Simulation summary

* orthorhombic RuTi3(010) surface in Cmcm, 13.3 Å thick film: HSE12s WF 4.2 eV
* Hf5S2Se6Te2 in P3m1, As substituting for Te (site 1 of 2), 1 in 6: MS-PBEl N(E) within ~0.4 eV of EF 0.146 states/eV per atom
* orthorhombic Al4CuNi2 in Amm2: GGA-PBEsol N(E) within ~0.2 eV of EF 0.366 states/eV per atom
* rhombohedral CaCsN3O6 in R3, V(Ca)^{0}, 44 atoms per supercell: r2SCAN meta-GGA cell spin magnetic moment 2 μB, maximum site-projected spin moment 0.151 μB
* orthorhombic CrSCl in Pmmn: HSE06 hybrid DFT magnetic moment 1.0 μB/atom
* Ge4Si3C3 in Cm, neutral Ge vacancy (next to 1 C), 30-atom cell, from the pure elements: PET-OMat-S (machine-learned potential) (remark: doubtful: the cell's symmetry or starting geometry may have kept it from a lower structure) energy of formation 0.3 eV
* tetragonal CrRb2F5 in P4/mmm, V(F)^{0} (5-fold site), 32 atoms per supercell: GGA-PBEsol cell spin magnetic moment 1 μB, maximum site-projected spin moment 2.974 μB
* BaMnPtO6 in P312, (11-20) surface, 5.1 Å film: GGA-PBEsol surface formation energy 0.8 J/m²
* rhombohedral TlSc3B in R-3m: SOGGA N(E) within ~0.4 eV of EF 0.971 states/eV per atom
* D0c AlPt3, Mo(Al), substituted fraction x = 1/8: GGA-PBEsol substitution energy 1.6 eV
* kagome-staircase V2Ni3O8, Pt(Ni) (site 2 of 2), substituted fraction x = 1/6: GGA-PBEsol (remark: doubtful: the cell isn't fully relaxed) cell spin magnetic moment 9.631 μB, maximum site-projected spin moment 1.467 μB
* double perovskite Ca3TeO6, Ag(Ca) (6-fold site), substituted fraction x = 1/12: GGA-PBEsol cell spin magnetic moment 1 μB, maximum site-projected spin moment 0.403 μB
* tetragonal RhMo2V3(110) surface in P4/mmm, 4.3 Å thick film: r2SCAN+SOC N(E) within ~0.2 eV of EF 1.241 states/eV per atom
* monoclinic Mo5Ta11 in Pm: r2SCAN meta-GGA lattice parameter along the a axis 6.515 Å, b 6.472 Å, unit cell dimension c 6.519 Å
* orthorhombic Ag5Pt2Ni in Cmmm: HSE06 hybrid DFT magnetic moment 0.1 μB/atom
* tetragonal SnZrSiGeO8 in I-4m2: SevenNet-0 (machine-learned potential) mean atomic volume 12 Å³ per atom
* triclinic SiO2 in P1: GGA-PBEsol optical absorption threshold at 10 per micron 7.693 eV, reflectance R at λ = 589 nm 3.707 %, index of refraction n for 589 nm light 1.477, imaginary refractive index (589 nm) 0.000, index of refraction n for 193 nm light 1.650, imaginary refractive index (193 nm) 0.005 [experiment: SiO2 (quartz, P3121): refractive index = 1.544 (at 589 nm, birefringent)]
* tetragonal GaZrSc2N in P4/mmm, V(Zr)^{0}, 30 atoms per supercell: r2SCAN meta-GGA N(E) within ~0.4 eV of EF 0.477 states/eV per atom
* tetragonal Ga3PdIr2(110) surface in P4/mmm, 4.1 Å thick film: r2SCAN+D3(BJ)+SOC N(E) within ~0.2 eV of EF 0.844 states/eV per atom
* rhombohedral Al2CuAg2(11-20) surface in R3m, 4.3 Å thick film: r2SCAN+rVV10 (remark: doubtful: it includes the strain energy of another functional's geometry) surface formation energy 1.4 J/m²
* YAgAl in P-6m2: DFT-LDA (remark: doubtful: it includes the strain energy of another functional's geometry) enthalpy of formation -0.4 eV atom⁻¹
* monoclinic AlY4SiNO8 in P2_1/c, S(N), substituted fraction x = 1/4: GGA-PBEsol calculated widest band gap in the vicinity of the Fermi level 2.667 eV, calculated energy of the lowest unoccupied state relative to the highest occupied state 0.572 eV [experiment: undoped AlY4SiNO8 (P21/c): band gap = 4.56 eV (powder, 295 K, diffuse reflectance)]
* trigonal Sn2Ge3C(11-20) surface in P3m1, 3.9 Å thick film: GGA-PBEsol calculated VBM–CBM gap 0.4 eV
* orthorhombic Al2BiLaO6 in Imm2, Si(Bi), substituted fraction x = 1/4: HSE06 hybrid DFT calculated widest band gap in the vicinity of the Fermi level 2.318 eV, calculated energy of the lowest unoccupied state relative to the highest occupied state 2.180 eV, cell spin magnetic moment 1 μB